DFT results

[GGA-PBE] testibiopalladite (PdSbTe), (0 0 1) facet, 6.6 Å film: E_vac − E_VBM = 4.66 eV
[PBEsol+D3(BJ)] ordered CdS0.5Se0.5 (0 1 0) (Pmc2_1), 14.6 Å film: E_vac − E_VBM = 5.67 eV
[r²SCAN+D4] gallium sulfide (GaS) (R-3m), atomically thin sheet, 2 layers: E_vac − E_VBM = 6.15 eV [measured: GaS (P63/mmc): ionisation energy = 6.5 eV (ultraviolet photoemission in ultrahigh vacuum)]
[GGA-PBE] HfGeO4 (1 0 0) (Cmmm), 13.1 Å film: E_vac − E_VBM = 7.87 eV
[GGA-PBEsol] θ-Al2O3 (0 0 1) (C2/m), 5.4 Å film: E_vac − E_VBM = 6.71 eV
[GGA-PBE] scandium aluminum nitride (Sc2AlN3), (001) surface slab, about 13 Å thick, with In for the outermost Sc: E_vac − E_VBM = 3.32 eV
[r²SCAN] SnCdSeTe (11-20) (R3m), 4.3 Å film: E_vac − E_VBM = 5.26 eV
[HSE06@PBE] LiInAsCl (11-20) (R3m), 6.3 Å film: E_vac − E_VBM = 5.52 eV